[HSE06@PBE] Na3BrI2 (space group P4/mmm): calculated energy band gap = 2.97 eV
[LDA] Hf5Nb3 (space group Pm), at 10 GPa: calculated energy band gap = 0.00 eV
[GGA-PBE] LiMgAlF6 (space group P312): calculated energy band gap = 7.45 eV
[revPBE] rock-salt MnS, +2.4% biaxial strain in the (001) plane, other dimensions held (remark: not the ground state): DOS within ~0.2 eV of E_F = 0.430 states/eV per atom, mean Fermi speed = 4.876 10⁵ m/s, spin polarization ratio near the Fermi energy = 14.32 %, largest local magnetic moment (spin contribution) = 4.277 Bohr magnetons [observed: unstrained MnS (α, Fm-3m): ordered moment = 5 μB (for Mn, 4.2 K)]
[SevenNet-0 (machine-learned potential)] Al4P2AsSb (space group P-42m) (remark: without LO-TO splitting): highest-frequency Γ mode without LO–TO splitting = 374 cm-1
[GGA-PBEsol] tetragonal ZrO2, -0.8% biaxial strain in the (001) plane: ΔE vs. the undeformed cell = 2.794 meV atom⁻¹, mean in-plane stress (negative in compression) = -4.672 GPa
[GGA-PBEsol] Mg2CdZnSe4 (space group C2/m): calculated lowest direct bandgap = 0.445 eV
[HSE06@PBE] Al6N5P (space group Cm), -1% biaxial strain in the (001) plane: calculated energy band gap = 1.40 eV
[revTPSS] FePt (space group R-3m) (remark: doubtful: it includes the strain energy of another functional's geometry): E_f = -0.09 eV atom⁻¹ [observed: FePt (P4/mmm): formation enthalpy = -46 kJ/mol (high-temperature direct synthesis calorimetry)]
[MACE-MPA-0 (machine-learned potential)] SrAl2HfO6 (space group P4/mmm) (remark: without LO-TO splitting): highest-frequency Γ mode without LO–TO splitting = 827 cm-1
[GGA-PBEsol] Ba2InSbTe5 (space group Cmc21): E_f = -0.93 eV atom⁻¹
[r²SCAN] HfMoCN (space group P3m1), -1.2% biaxial strain in the (0001) plane: volume = 11.4 Å3/atom
[PET-OMat-S (machine-learned potential)] Pt2PdCoSi4 (space group Pm) (remark: without LO-TO splitting): highest-frequency Γ mode without LO–TO splitting = 434 cm-1
[PBE0@PBE] PbCdS2 (space group P3m1), at 1 GPa: calculated lowest direct bandgap = 3.183 eV
[SevenNet-l3i5+D3(BJ) (machine-learned potential)] WMoS2Se2 (space group P3m1): minimum optical phonon frequency ω_min at the Γ point (imaginary modes negative) = 17.58 cm-1
[GGA-PBEsol] WMoAl10 (space group P312), -2% biaxial strain in the (0001) plane: calculated energy band gap = 0.00 eV
[SCAN] ZrSnO4 (space group P-3m1): calculated energy band gap = 2.66 eV
[PBE+D3] β-NaS, -3% biaxial strain in the (11-20) plane: electron effective mass m* = 0.59 m_0
[PET-OMat-S (machine-learned potential)] IrCo (space group R-3m), +2.4% uniaxial strain along [11-20]: volume = 13.1 Å3/atom
[PBE+U] Cr4MnO10 (space group C2/m): largest local magnetic moment (spin contribution) = 3.520 Bohr magnetons
[GW (G0W0@PBE)] Ga2AlAs3 (space group Imm2), +2% biaxial strain in the (001) plane: calculated energy band gap = 1.47 eV
[r2SCAN+D3(BJ)-ATM] Cs2SeBr6 (space group Fm-3m): ε_s = 7.4
[LAK] rock-salt SnS (space group Fm-3m): volume = 26.6 Å3/atom [observed: volume = 24.39 Å³/atom (diffraction)]
[GGA-PBEsol] NiAl (space group P-6m2): DOS within ~0.2 eV of E_F = 0.367 states/eV per atom, mean Fermi speed = 6.419 10⁵ m/s
[optB88-vdW] Au2NiAg (space group F-43m): E_f = 0.17 eV atom⁻¹
[GGA-PBEsol] Li3NiC4 (space group Immm): E_f = 0.20 eV atom⁻¹
[GW (G0W0@PBE)] hexagonal Li3P (space group P6_3/mmc), +0.5% biaxial strain in the (11-20) plane: calculated energy band gap = 1.50 eV
[GGA-PBEsol] YInGa2Al2P6 (space group Cm), -0.8% biaxial strain in the (010) plane: volume = 22.4 Å3/atom
[GGA-PBEsol] Pd2Ni2AuIn5 (space group Pm), -1% biaxial strain in the (001) plane: mean in-plane stress (negative in compression) = -1.404 GPa
[PET-OMat-S (machine-learned potential)] HgZn2SeTe2 (space group P3m1), -2.4% biaxial strain in the (0001) plane: volume = 28.9 Å3/atom
[GGA-PBE] Pt2CdZn (space group P4/mmm): E_f = -0.45 eV atom⁻¹
[LDA] beta-CoAl: C44 = 159.7 GPa, Poisson's ratio ν_H in the Hill approximation = 0.243, polycrystalline longitudinal sound velocity = 7.573 km/s, transverse elastic wave velocity in the polycrystal = 4.410 km/s, θ_D^el = 656.4 K [observed: Debye temperature = 630 K (calorimetric, adiabatic low-temperature calorimetry)]